First-principles data

compound  space group  case  observed  method  remark  result
wurtzite-type GaN doped with magnesium on 2.08% of the cation sites and oxygen on 2.08% of the anion sites  -  relaxed lattice parameters and positions (zero stress), one Ga47MgN47O SQS, no configurational averaging  -  PBEsol  not checked against measurements  a lattice parameter 3.186 Å; unit-cell dimension along the c axis 5.187 Å
Sc-doped layered hexagonal AlN (8.33% of cation sites, layers held flat)  -  lattice-matched in plane to wurtzite (0001), biaxially strained by +1%, one SQS supercell (Al44Sc4N48)  -  r²SCAN+rVV10  not checked against measurements  a lattice parameter 3.173 Å; unit-cell dimension along the c axis 4.366 Å
anatase cell of 8 TiO2 units in which barium replaces 1 of the titanium atoms and 1 oxygen atom is missing  -  lowest-energy ordering found, mechanically free, monoclinic Cm, ideal anatase axes chosen so that a ≤ b  -  LDA  not checked against measurements; the anatase cell is probably only metastable; the anatase cell is partly reconstructed; functionals give different space groups  unit cell parameter a 3.622 Å; b 3.838 Å; length of lattice vector c 10.513 Å; V per formula unit 36.19 Å3; largest deviation of α, β or γ from 90° 7.9 °
polar orthorhombic (Pca21) ZrO2 with Fe on 6.25% of the cation sites and compensating vacancies on 1.56% of the O sites  -  relaxed lattice parameters and positions (zero stress), one Zr30Fe2O63 SQS, no configurational averaging  -  LDA  not checked against measurements  a lattice parameter 5.198 Å; lattice parameter b 5.003 Å; unit-cell dimension along the c axis 5.030 Å
rutile niobium dioxide  P4_2/mnm, tetragonal  -  a = 4.84, c = 2.99 Å (rutile type, powder)  r²SCAN  the lattice has imaginary phonons at 295 K in one or more functionals  unit-cell parameter a 4.938 Å; length of lattice vector c 2.897 Å
layered hexagonal (held flat) Al0.67Sc0.33N with O on 12.5% of the anion sites and compensating vacancies on 4.17% of the cation sites  -  stress-free, one quasi-random Al30Sc16N42O6 cell  -  LDA  not checked against measurements  a lattice parameter 3.408 Å; unit-cell dimension along the c axis 4.218 Å
polar orthorhombic (Pca21) Hf0.5Zr0.5O2 with Gd on 6.25% of the cation sites and compensating vacancies on 1.56% of the O sites  -  (001) film at +2% biaxial strain, one quasi-random Hf15Zr15Gd2O63 cell  -  LDA  not checked against measurements  a lattice parameter 5.317 Å; lattice parameter b 5.115 Å; unit-cell dimension along the c axis 4.979 Å
Ga2RhLi  Fm-3m, cubic  -  a = 6 Å (single crystal, 295 K, single-crystal X-ray diffraction)  PBEsol  -  unit-cell parameter a 5.9884 Å